DFT results

DFT (PBE) gives a neutral Al$_\text{Rh}$ center in Al$_{3}$Rh in Pm$\bar{3}$m (32-atom supercell) a DOS near E$_{F}$ (about ±0.4 eV) of 0.323 states/eV per atom.
DFT (PBEsol) predicts that the (001) surface of Ti3CN2 in I4/mmm (12.7 Å film) has a work function φ of 3.02 eV.
AM05 gives a neutral As-on-P antisite in InGa2PAs2 in Imm2 (30-atom cell, from the pure elements) (remark: doubtful: it includes the strain energy of another functional's geometry) an energy of formation of 0.07 eV.
DFT (r2SCAN) predicts that Mn substituting for Ti in TiTaO4 in I41md (1 in 6) has a DOS near E$_{F}$ (about ±0.4 eV) of 0.201 states/eV per atom, a spin polarization near the Fermi level of 79.83 %, a total magnetic moment per cell of 9 Bohr magnetons and a maximum local spin moment of 4.043 Bohr magnetons.
DFT-LDA predicts that SnGeSi$_{14}$ in Cm has a computed electronic gap between occupied and empty levels of 0.112 eV.
PBE+D3(BJ) gives a two-dimensional (2D) nanosheet of BiSbSeTe$_{2}$ in R3m (2-layer slab) (remark: doubtful) an IP of 4.85 eV.
As measured, CrO2 (P42/mnm) has a volume of 9.50 Å³/atom (diffraction). DFT (PBE) predicts that rutile-type chromium(IV) oxide has a V/N of 9.6 Å³ per atom.
DFT (PBEsol) predicts that CsK3Tl4O4 in P1 has an average electron effective mass of 0.40 mₑ.
SevenNet-l3i5 (machine-learned potential) gives the (100) costibite cobalt sulfoantimonide surface in Pmn2$_{1}$ (thickness t = 7.2 Å) a surface energy per unit area of 0.89 J m⁻².
DFT (PBEsol) gives the (110) chalcopyrite magnesium silicon arsenide surface in I$\bar{4}$2d (thickness t = 10.5 Å) a surface energy per unit area of 0.72 J m⁻².
BLYP+D3(BJ) gives a two-dimensional (2D) nanosheet of In$_{2}$SeS in R3m (2-layer slab) a cleavage energy E$_{cl}$ of 0.58 J m⁻².
DFT-LDA predicts that Ga substituting for Si in Fe3Si in Fm-3m (1 in 8) has a lattice parameter along the a axis of 5.481 Å, a doped-site bond distance d$_{avg}$, averaged over the 8 nearest neighbours of 2.420 Å and a relative change in volume per atom of 0.588 %.
DFT-LDA predicts that a neutral Vac$_\text{O}$ center (site 2 of 3) in Fe$_{4}$O$_{3}$F$_{5}$ in Amm2 (24-atom supercell, referenced to the pure elements) (remark: doubtful: it includes the strain energy of another functional's geometry) has an energy of formation of 4.34 eV.
DFT (r2SCAN) gives YPtGa3 in I-4m2 a DOS near E$_{F}$ (about ±0.2 eV) of 0.394 states/eV per atom.
DFT (PBEsol) gives the (0001) beta-trisilicon tetranitride surface (thickness t = 7.3 Å) an IP of 5.82 eV.
PET-OMat-S (machine-learned potential) gives the (100) surface of Ga2AlAsSb2 in Imm2 (8.6 Å film) a surface energy per unit area of 0.50 J m⁻².
In the lab, CsI (Pm-3m) shows an electron affinity of 0.1 eV. DFT (PBE) predicts that the (110) surface of CsCl-type CsI in Pm-3m (13.2 Å film) has a CBM depth below vacuum of 1.60 eV.
As measured, ZnS (F-43m) has a static permittivity of 8.3 (sphalerite, mineral). DFT (r2SCAN) predicts that zinc-blende ZnS in F$\bar{4}$3m has a static k value of 8.5.
DFT (PBEsol) predicts that a thin (111)-oriented layer of gold (≈12 Å thick, Au → Ni substitution at the outermost Au sites) has a DOS near E$_{F}$ (about ±0.2 eV) of 1.550 states/eV per atom, a spin polarization near the Fermi level of -77.91 % and a maximum local spin moment of 0.746 Bohr magnetons.
WC gives TiZrHf$_{2}$O$_{8}$ in I$\bar{4}$ a computed E$_{gap}$ of 3.40 eV.
DFT (PBEsol) predicts that the (11$\bar{2}$0) GaScN$_{2}$ surface in P3m1 (thickness t = 5.0 Å) has a surface energy per unit area of 1.58 J m⁻².
rVV10 predicts that NiPS$_{4}$ in C2/m has a V/N of 19.5 Å³ per atom.
DFT (PBE) predicts that Ga substituting for Fe in a sheet of FeI2 (under +0.5% of biaxial strain in its plane, 25% Ga) (remark: not the ground state) has a spin polarization near the Fermi level of -78.69 %, a total magnetic moment per cell of 11.51 Bohr magnetons and a maximum local spin moment of 3.333 Bohr magnetons.
PET-OMat-S (machine-learned potential) gives MoW$_{3}$Si$_{8}$ in P2/m a bulk modulus of 212 GPa.